First-principles data

Co8N (space group Fm-3m), (111) surface, 16.4 Å film by HISS => calculated bandgap energy 0.0 eV
monoclinic zirconia (space group P21/c) by HSE06 => calculated bandgap energy 5.3 eV; vs measured: band gap = 5.5 eV
K4InBr5 (space group I4/m) by r2SCAN+D3(BJ) => calculated bandgap energy 3.3 eV
WSi2C3, (010) slab, film thickness ~14 Å, plane indexed on the ordered lattice, Sn replacing the outermost C atoms by HISS => calculated bandgap energy 0.0 eV
iridium copper oxide (Ir2CuO6) (space group P42/mnm), (100) face, 4.5 Å thin film by SOGGA => calculated bandgap energy 0.0 eV
vanadium boride (V3B2) (space group P4/mbm), (101) face, 5.3 Å thin film by PBEsol => calculated bandgap energy 0.0 eV; vs measured: bulk V3B2 (P4/mbm): band gap = 0 eV (metallic, no gap)
ilmenite-type magnesium metastannate (space group R-3) by PBEsol+D3 => calculated bandgap energy 2.8 eV; vs measured: MgSnO3 (phase not stated): optical gap = 3.38 eV (film, direct allowed, spray-deposited from 1:1 Mg:Sn solution, annealed at 500 C, Tauc plot)
CuAlBr4 (space group C2) by revM06 => calculated bandgap energy 6.1 eV; vs measured: CuAlBr4 (P-42c): optical gap = 4.39 eV (powder, diffuse reflectance onset)